Computed values

compound	space group	system	functional	average volume per atom [A^3/atom]	measured
Hf3TiN2	Pm	-	r2SCAN	15	-
hexagonal La$_3$MgAlS$_7$	P6$_3$	-	HSE06	23	-
orthorhombic Sr$_2$Pd$_3$As$_3$	Cmcm	-	r2SCAN	22	-
orthorhombic AgB$_3$O$_5$	Pna2$_1$	-	r2SCANh	9	-
monoclinic Bi	C2/m	-	r2SCAN+rVV10	33	Bi (R-3m): volume 35.38 Å³/atom (diffraction)
tetragonal LaRhIn$_5$	P4/mmm	-	r2SCAN	24	-
rhombohedral Bi$_3$S$_4$	R$\bar{3}$m	-	r2SCAN+D4	26	-
COS	R3m	-	r2SCAN+rVV10	20	-
TaCu2	P63/mmc	-	r2SCAN	13	-
cubic Ti$_4$P$_3$	I$\bar{4}$3d	-	r2SCAN	15	volume 14.65 Å³/atom (diffraction)
Mg5Pd3	I4/mcm	-	r2SCAN+rVV10	17	-
monoclinic LaSbO$_4$	P2$_1$/c	-	r2SCAN+rVV10	15	-
cubic ScCo$_3$	Pm$\bar{3}$m	-	r2SCAN	13	-
hexagonal LaAu$_3$	P6$_3$/mmc	-	r2SCAN	23	-
orthorhombic Pr$_2$Pt$_3$Ga$_5$	Ibam	-	r2SCAN	19	-
orthorhombic K$_3$Sb$_2$Cl$_9$	Pnma	-	r2SCAN+rVV10	30	-
monoclinic Ce$_2$(CN$_2$)$_3$	C2/m	-	r2SCAN+rVV10	14	-
hexagonal Cr$_{47}$C$_{48}$Se	P$\bar{6}$2m	non-spin-polarized	r2SCAN	8	-
tetragonal Au$_2$TlBi$_2$	P4/nmm	-	r2SCAN+rVV10	28	-
rhombohedral Zn$_3$In$_2$Se$_6$	R3	-	HSE06	26	-
Zn4CoSn3P16O48	P1	-	r2SCAN	13	-
orthorhombic ScSe$_2$S	Cmcm	-	r2SCAN+rVV10	20	-
orthorhombic PdAl$_6$	Cmcm	-	r2SCAN	16	-
triclinic ordered BeCdGe$_2$Sb$_{0.125}$P$_{3.875}$	P1	-	r2SCANh	20	-
hexagonal Nb$_4$Al$_3$C$_6$	P6$_3$/mmc	-	r2SCAN	11	-
orthorhombic TlCuHfS$_3$	Cmcm	-	r2SCAN+rVV10	21	-
TaMo2O6	P42/mnm	-	HSE06	12	-
tetragonal Ba$_8$Sr$_{23}$ZrO$_{32}$	P4/mmm	-	PBE0	18	-
monoclinic ordered CuBSe$_{0.5}$S$_{1.5}$	C2	-	r2SCAN+rVV10	15	-
rock-salt LiBr	Fm-3m	-	r2SCAN	21	volume 20.81 Å³/atom (diffraction)
triclinic TiSb$_3$C$_8$N$_8$H$_{20}$F$_{24}$	P1	-	r2SCAN+rVV10	11	-
rhombohedral Zr$_8$V$_{15}$O$_{52}$(AsO$_4$)	R3	-	r2SCAN	17	-